Calculated properties

Crystal	Space group	System	measured	Theory	Atomic volume [A^3/atom]
tetragonal V-W-Mo compound V₆WMo	#123	-	-	r2SCAN	13.9
orthorhombic LaCu₂BiO₂Te₂	#35	-	-	r2SCAN	20.0
hexagonal Sr-Ir compound Sr₃Ir	#182	-	-	HSE06	40.7
Ru2Rh2Cu2AlGa	P4mm	-	-	r2SCAN	13.1
rhombohedral calcium silver germanide Ca₄Ag₃Ge	#166	+0.8% uniaxial strain along [11-20]	-	SevenNet-l3i5 (machine-learned potential)	25.5
trigonal TiTaSTe₃	#156	-	-	LDA	23.4
orthorhombic Al₈Te₃Se	#38	-	-	PBEsol	21.4
monoclinic tin rhenium selenide SnReSe₄	#12	-	-	r2SCAN+rVV10	24.2
triclinic C₁₆H₁₁ClO	#1	-	volume = 10.22 Å³/atom (100 K, diffraction)	r2SCAN+D3(BJ)	9.9
tetragonal Ta-Nb compound Ta₅Nb₃	#123	-	-	PBEsol	17.6
hexagonal WSe₂ (tungsten diselenide)	#187	+3% biaxial strain in the (0001) plane	unstrained WSe2 (P63/mmc): volume = 20.26 Å³/atom (diffraction)	HSE06+D3	21.9
tetragonal lanthanum bismuth arsenide La₂BiAs	#123	at 1.5 GPa	-	AM05	31.3